monoclinic As2Te3: calculated and measured properties

Formation energy. Calculations give -0.007 eV/atom with HSE06+D3, 0.015 eV/atom with PBE0, -0.008 eV/atom with HSE06+D3(BJ), -0.014 eV/atom with PBEsol, -0.01 eV/atom with revPBE+D3, -0.002 eV/atom with r2SCAN+D3, -0.011 eV/atom with LDA, -0.007 eV/atom with r2SCAN+rVV10, 0.01 eV/atom with BEEF-vdW, 0.001 eV/atom with r2SCAN, -0.031 eV/atom with SevenNet-0+D3(BJ) (machine-learned potential), 0.006 eV/atom with HSE06, -0.018 eV/atom with AM05 and -0.015 eV/atom with PBE. Measurements give -9 kcal/mol, or -0.078 eV/atom (formation enthalpy, 298 K) and -9 kcal/mol, or -0.0781 eV/atom (formation enthalpy, 298 K).

Volume. Calculations give 26.4 Å³/atom with revPBE+D3, 27.42 Å³/atom with SevenNet-0+D3(BJ) (machine-learned potential), 30.85 Å³/atom with PBE, 27.54 Å³/atom with PET-OMat-S+D3(BJ) (machine-learned potential), 30.46 Å³/atom with PBE0, 30.8 Å³/atom with r2SCAN, 26.83 Å³/atom with LDA, 34.81 Å³/atom with vdW-DF2, 28.38 Å³/atom with AM05, 31.22 Å³/atom with PET-MAD-S 1.6 (machine-learned potential), 27.61 Å³/atom with PBEsol, 28.59 Å³/atom with optB86b-vdW, 29.61 Å³/atom with SCAN and 29.01 Å³/atom with r2SCAN+D3(BJ). Experiment gives 28.25 Å³/atom (diffraction), 28.47 Å³/atom (diffraction) and 28.35 Å³/atom (300 K, diffraction).

Debye temperature. Calculations give 186 K with r2SCAN+rVV10. Experiment gives 179 K (polycrystal, calorimetric, low-temperature specific heat).